PBEsol predicts that monoclinic Au4CdCa3Ba3 in Cm, no. 8 has a mean bond length between the Ca site and its 10 nearest neighbours of 3.423 Å.

PBEsol predicts that cubic HfAg3NaS4 in P-43m, no. 215 has a CBM effective mass of 0.30 m_e.

MACE-MPA-0 (machine-learned potential) gives monoclinic Zn3Ni2Ti2 in C2/m, no. 12 an incompressibility of 113 GPa.

PBEsol gives orthorhombic Sn2Cd2Sr3 in Immm, no. 71 a ρ of 5.380 g cm⁻³, an average nearest-neighbour interatomic distance of 3.075 Å, an a of 4.521 Å, a b lattice parameter of 4.795 Å, a lattice constant c of 20.65 Å and a mean bond length between the Cd site and its 3 nearest neighbours of 2.824 Å.

r2SCAN gives rhombohedral Mo2Hf3C2N3 in R3m, no. 160 an a of 3.230 Å, a lattice constant c of 38.08 Å, a ρ of 11.49 g cm⁻³, an average nearest-neighbour interatomic distance of 2.196 Å, a shortest center-to-vertex distance in the N coordination polyhedron of 2.185 Å and a longest N bond length in the first coordination shell of 2.491 Å.

PBEsol predicts that monoclinic NbYO4 (-1.5% biaxial strain parallel to (010)) has an average volume per atom of 12 A^3/atom. Experimentally, unstrained NbYO4 (C2/c) has a volume of 12.22 Å³/atom (diffraction).

PET-OMat-S (machine-learned potential) predicts that tetragonal Al4NiCuRh6 in I4/mmm, no. 139 (-1.2% biaxial strain parallel to (001)) has a strain energy per atom of 3.330 meV/atom and a mean in-plane stress σ_∥ (positive = tensile) of -3.314 GPa.

r2SCAN predicts that tetragonal ordered IrNiCuAl0.5Ga2.5 in I4mm, no. 107 has an average volume per atom of 13 A^3/atom.

rev-vdW-DF2 gives PtTaCl6 in C2/m an average volume per atom of 25 A^3/atom.

r2SCAN gives Cu2HgIn2S5 in Cm a formation enthalpy of -0.6 eV per atom.

HSE06+D3 gives rhombohedral Bi2Sr3S6 in R-3m, no. 166 a computed energy band gap of 2.0 eV.

SevenNet-0 (machine-learned potential) gives tetragonal AuNi6Pt in P4/mmm, no. 123 (-2.25% biaxial strain parallel to (001)) a strain energy per atom of 5.941 meV/atom and a mean in-plane stress σ_∥ (positive = tensile) of -3.660 GPa.

SCAN predicts that trigonal CV2 in P-3m1, no. 164 (under biaxial strain of +2% in the (11-20) plane, other dimensions fixed) has an avg. Fermi velocity v_F of 2.283 10⁵ m/s.

rSCAN predicts that orthorhombic ZrAg2SSe2 in Cmc21, no. 36 (remark: doubtful: it includes the strain energy of another functional's geometry) has a formation enthalpy of -0.8 eV per atom.

r2SCAN gives monoclinic NiMnZr8 in C2/m, no. 12 (-1.5% uniaxial deformation along [010]) a longest Mn bond length in the first coordination shell of 2.822 Å and a strain averaged over the two transverse directions of 0.464 %.

LAK predicts that tetragonal AgNi2Mo in P4/mmm, no. 123 has a N(E) within ~0.2 eV of E_F of 0.661 states/eV per atom and an avg. Fermi velocity v_F of 4.338 10⁵ m/s.

r2SCAN+rVV10 predicts that Mn16GaGe in C2/m has a N(E) within ~0.4 eV of E_F of 1.109 states/eV per atom.

r2SCAN+D3(BJ) gives β-V2O5 (+3% uniaxial deformation along [010]) an a of 6.209 Å, a b lattice parameter of 3.655 Å, a lattice constant c of 6.900 Å, a ρ of 3.857 g cm⁻³, an average nearest-neighbour interatomic distance of 1.710 Å and a shortest center-to-vertex distance in the O coordination polyhedron of 1.576 Å. When V2O5 (P21/m) is measured, a = 7.102, b = 3.567, c = 6.274 Å (powder X-ray diffraction, on the paper's own axes). When unstrained V2O5 (shcherbinaite, Pmmn) is measured, the density is 3.36 g/cm³ (synthetic).

r2SCAN predicts that tetragonal ZrBa2O2Se2 in I4/mmm, no. 139 has an incompressibility of 70 GPa.

LDA predicts that hexagonal Ir2B3 in P63/mmc, no. 194 has a N(E) within ~0.2 eV of E_F of 0.231 states/eV per atom.

SCAN+rVV10 gives Sc5AsTe4 in Immm a N(E) within ~0.2 eV of E_F of 0.678 states/eV per atom.

r2SCAN predicts that tetragonal SnPbIn2Rb2 in P4mm, no. 99 has a refractive index at 193 nm of 0.425 and a 193 nm extinction coefficient of 1.425.

r2SCAN gives tetragonal ZnCu2Mn in P4/mmm, no. 123 (-1.5% biaxial strain parallel to (001)) a net magnetization of 0.0 Bohr magnetons per atom.

HSE06 gives rhombohedral CoIrZr2 in R-3m, no. 166 a N(E) within ~0.4 eV of E_F of 0.335 states/eV per atom and a highest spin magnetic moment among all atomic sites of 1.850 μ_B.

r2SCAN+rVV10 predicts that tetragonal Ga4Au3NiCa2 in P-4m2, no. 115 has a formation enthalpy of -0.5 eV per atom.

r2SCAN predicts that GaNbO4 in P-1 has an a of 3.796 Å, a b lattice parameter of 6.538 Å, a lattice constant c of 6.634 Å, a ρ of 5.022 g cm⁻³ and an average nearest-neighbour interatomic distance of 1.885 Å.

PBEsol gives hexagonal Ni6PtPd in P-6m2, no. 187 (opposite spins on successive (0001) layers) an average volume per atom of 12 A^3/atom.

MACE-MPA-0+D3(BJ) (machine-learned potential) predicts that orthorhombic SnSSe in Pmc21, no. 26 has an energy relative to the ordered Pmn21 structure of 0.424 meV/atom.

HSE06 gives tetragonal Sn2MgLu in P4/nmm, no. 129 a formation enthalpy of -0.4 eV per atom.

rVV10 predicts that monoclinic C2H12F6N6Ti in C2/m, no. 12 (under biaxial strain of +2.4% in the (001) plane, other dimensions fixed) has a strain energy per atom of 2.923 meV/atom and a mean in-plane stress σ_∥ (positive = tensile) of 1.867 GPa.

HSE06 gives rhombohedral ordered BeZnS0.5Te1.5 in R3m, no. 160 an a of 4.042 Å, a lattice constant c of 39.54 Å, a ρ of 5.019 g cm⁻³, an average nearest-neighbour interatomic distance of 2.369 Å, a shortest center-to-vertex distance in the Be coordination polyhedron of 2.080 Å and a longest Be bond length in the first coordination shell of 2.463 Å.

TASK predicts that Cs2Rb2AgAuP2 in C2 has a CBM effective mass of 0.51 m_e.